β-KrF2, at 4 GPa / HSE06+D3 (remark: without LO-TO splitting) / highest optical phonon frequency at Γ 562 cm^-1
HfSi5N8 (I-4, No. 82), under biaxial strain of +3% in the (001) plane / GW (G₀W₀@HSE06) / calculated minimum direct band gap 5.004 eV
SnBiSe3 (R-3, No. 148) / vdW-DF2 / average volume per atom 33.5 Å3/atom
Nb2MnFeIr2Al2 (P-4m2, No. 115), under biaxial strain of -0.75% in the (001) plane / LDA / average volume per atom 13.5 Å3/atom
rock-salt LuBi (Fm-3m, No. 225), -0.5% strain applied along the [001] axis / PET-OMAD-S (machine-learned potential) / average volume per atom 29.8 Å3/atom
CaZn2Ga (R-3m, No. 166) / r2SCAN / bulk modulus B0 52 GPa
NbTa4PtAl2 (Pm, No. 6) / rVV10 / average volume per atom 17.3 Å3/atom
C20H20S2 (P-1, No. 2), at 1 GPa / r2SCAN+D3(BJ) / average volume per atom 8.6 Å3/atom; vs expt.: C20H20S2 (P-1) at ambient pressure: volume 10.03 Å³/atom (300 K, diffraction)
Li2C2N2SeS (P1) / SevenNet-0 (machine-learned potential) / average volume per atom 22.9 Å3/atom
Mg2Zn3O5 (Imm2), -4.5% biaxial strain in the (001) plane / BLYP (remark: doubtful) / directional harmonic mean hole mass ⟨1/mh*⟩⁻¹ 0.875 m_0
Zr4TiC4 (I4/m, No. 87) / PBEsol / enthalpy of formation -0.84 eV per atom
orthorhombic AgCNS, +2% strain applied along the [001] axis / rSCAN / directional harmonic mean hole mass ⟨1/mh*⟩⁻¹ 0.960 m_0
CuAgCdGeSe2Te2 (P1, No. 1) / PET-MAD-S 1.6 (machine-learned potential) / Voigt–Reuss–Hill shear modulus 16.84 GPa / VRH-averaged elastic modulus E 45.30 GPa / ν_VRH 0.345 / longitudinal acoustic velocity (polycrystalline average) 3.495 km/s / speed of sound (shear waves, polycrystal) 1.701 km/s / θD^el 188.6 K
GeSi5 (P3m1), -1.2% uniaxial strain along [11-20] / PBEsol / average volume per atom 20.3 Å3/atom
Mo3VSe4Te4 (Pm, No. 6), -4.5% strain applied along the [010] axis / rev-vdW-DF2 / average volume per atom 22.4 Å3/atom
In3Ga5P5As3 (Pmm2, No. 25) / r2SCAN / average volume per atom 23.1 Å3/atom
MoPt2 (Immm), +1% biaxial strain in the (010) plane / r2SCAN / N(E) within ~0.2 eV of EF 0.594 states/eV per atom / average Fermi velocity 5.430 10⁵ m/s / strain-induced change in total energy 3.708 meV per atom / mean in-plane stress σ∥ (positive = tensile) 3.905 GPa
Mg5ZnS4Te2 (P3m1, No. 156) / TASK / calculated bandgap energy 2.23 eV
ZnTaNi2 (P4/mmm, No. 123) / HSEsol (remark: doubtful) / average Fermi velocity 5.381 10⁵ m/s
purple plague (AuAl2) (Fm-3m) / rMS-RPBEl / reflectivity R(λ = 589 nm) 21.55 % / refractive index at 589 nm 1.732 / optical extinction coefficient at a wavelength of 589 nm 1.169 / refractive index at 193 nm 0.822 / optical extinction coefficient at a wavelength of 193 nm 1.935
RuIrCu2Al2 (Fmm2) / PET-OMat-S (machine-learned potential) (remark: without LO-TO splitting) / highest optical phonon frequency at Γ 369 cm^-1
Zr3TaSe8 (P2/m, No. 10) / r2SCAN+rVV10 / calculated bandgap energy 0.00 eV
RhNi4 (I4/mmm, No. 139), +2% biaxial strain in (001), no Poisson relaxation / PBEsol (remark: doubtful: differences from other cells or methods may come from unequal k-meshes, smearings or other settings) / E_MAE (easy axis > 0) 0.030 meV per atom / magnetocrystalline anisotropy energy per unit volume (positive values favor an easy axis) 0.409 MJ/m³
Pt (R-3m, No. 166) / HSE06 / average volume per atom 15.2 Å3/atom; vs expt.: Pt (Fm-3m): volume 15.09 Å³/atom (diffraction)